Computed values

SrPdBr₆ (space group R3̄, #148) / MS0 / mean atomic volume: 31 A^3/atom
silicon(IV) selenide (space group P3̄m1, #164) / rVV10 / mean atomic volume: 22 A^3/atom [experiment: SiSe2 (Ibam): volume = 28.25 Å³/atom (diffraction)]
Co5Ga4Al (space group P4/mmm), -0.75% uniaxial strain along [110] / DFT (PBEsol) / mean atomic volume: 11 A^3/atom
tetradecafluoropentacene (space group P2₁/c, #14) / HSE06+D3 / mean atomic volume: 11 A^3/atom [experiment: volume = 11.07 Å³/atom (173 K, diffraction)]
In₄Ga₂Te₃Se₃ (space group P3m1, #156) / PET-MAD-S 1.6+D3(BJ) (machine-learned potential) / mean atomic volume: 31 A^3/atom
C5H16N2O10P2 (space group P-1), at 0.5 GPa / CHGNet 0.3.0+D3(BJ) (machine-learned potential) / mean atomic volume: 8 A^3/atom [experiment: C5H16N2O10P2 (P-1) at ambient pressure: volume = 8.76 Å³/atom (193 K, diffraction)]
Nb₃VCr₂Co₂ (space group Cmmm, #65) / DFT (PBEsol) / mean atomic volume: 13 A^3/atom
TcOF4 (space group C2/c) / r2SCAN+rVV10 / mean atomic volume: 13 A^3/atom [experiment: TcOF4 (P63/m): volume = 15.43 Å³/atom (diffraction)]
Pb₂GeMgTe₄ (space group Cmmm, #65), at 6 GPa / MACE-MPA-0 (machine-learned potential) / mean atomic volume: 28 A^3/atom
Ru₆CoNi₃ (space group P4mm, #99) / PET-OMat-S (machine-learned potential) / mean atomic volume: 13 A^3/atom
kesterite-type copper zinc tin selenide / r2SCAN meta-GGA / mean atomic volume: 23 A^3/atom [experiment: Cu2ZnSnSe4 (I-42m): volume = 22.93 Å³/atom (diffraction)]
SbO2IF8 (space group P21/c), at 6 GPa / HSE06+D3(BJ) / mean atomic volume: 12 A^3/atom [experiment: SbO2IF8 (P21/c) at ambient pressure: volume = 14.60 Å³/atom (diffraction)]
MgAl₂P₂ (space group P6₃/mmc, #194) / PBEsol+D3 / mean atomic volume: 19 A^3/atom
CdMnSe₂ (space group Cm, #8) / DFT (PBEsol) / mean atomic volume: 26 A^3/atom
niggliite (PtSn) / DFT-LDA / mean atomic volume: 19 A^3/atom [experiment: volume = 19.81 Å³/atom (diffraction)]
C₇H₈Cl₂O₄ (space group C2, #5), at 4 GPa / HSE06+D3 / mean atomic volume: 9 A^3/atom [experiment: C7H8Cl2O4 (C2) at ambient pressure: volume = 11.42 Å³/atom (100 K, diffraction)]
SrAgTeF (space group P4/nmm, #129) / r2SCAN meta-GGA / mean atomic volume: 23 A^3/atom
C₃Cl₃N₃ (space group C2/c, #15), at 8 GPa / r2SCAN+D3(BJ) / mean atomic volume: 13 A^3/atom [experiment: C3Cl3N3 (Pmmn) at ambient pressure: volume = 21.63 Å³/atom (diffraction)]
Hf3Te2 (space group I4/mmm) / vdW-DF2 / mean atomic volume: 28 A^3/atom
Pd₂Cu₂Ag₃ (space group Cm, #8) / r2SCAN meta-GGA / mean atomic volume: 15 A^3/atom
PtFe6Ni7 (space group P4/mmm), at 1.5 GPa / EAM (force field) / mean atomic volume: 11 A^3/atom
Ba₂InBiO₆ (space group Fm3̄m, #225) / MS0 / mean atomic volume: 15 A^3/atom
HfTiGe (space group P4/nmm), +2% biaxial strain in the (110) plane / DFT (PBEsol) / mean atomic volume: 18 A^3/atom
SrZn2F6 (space group C2/m) / DFT (PBEsol) / mean atomic volume: 15 A^3/atom
Rb₂CdZnF₆ (space group Fm3̄m, #225) / DFT (PBEsol) / mean atomic volume: 15 A^3/atom
V (space group Im-3m), -1% biaxial strain in the (111) plane / DFT (PBEsol) / mean atomic volume: 13 A^3/atom [experiment: unstrained V (Im-3m): volume = 13.86 Å³/atom (diffraction)]
K₄Au₄SnSi (space group C2, #5) / r2SCAN meta-GGA / mean atomic volume: 28 A^3/atom
HgF2 (space group P42/mnm) / DFT (PBEsol) / mean atomic volume: 17 A^3/atom [experiment: HgF2 (Fm-3m): volume = 14.17 Å³/atom (diffraction)]
CeTeF (space group P4/nmm, #129) / SevenNet-l3i5 (machine-learned potential) / mean atomic volume: 23 A^3/atom
akermanite dicalcium magnesium disilicate / DFT-LDA / mean atomic volume: 12 A^3/atom [experiment: volume = 12.82 Å³/atom (348 K, diffraction)]
B2S2O9 (space group C2), at 1.5 GPa / r2SCAN+D3(BJ) / mean atomic volume: 10 A^3/atom
coesite (silicon(IV) oxide), -2% biaxial strain in the (100) plane / r2SCAN meta-GGA / mean atomic volume: 11 A^3/atom [experiment: unstrained SiO2 (C2/c): volume = 11.38 Å³/atom (diffraction)]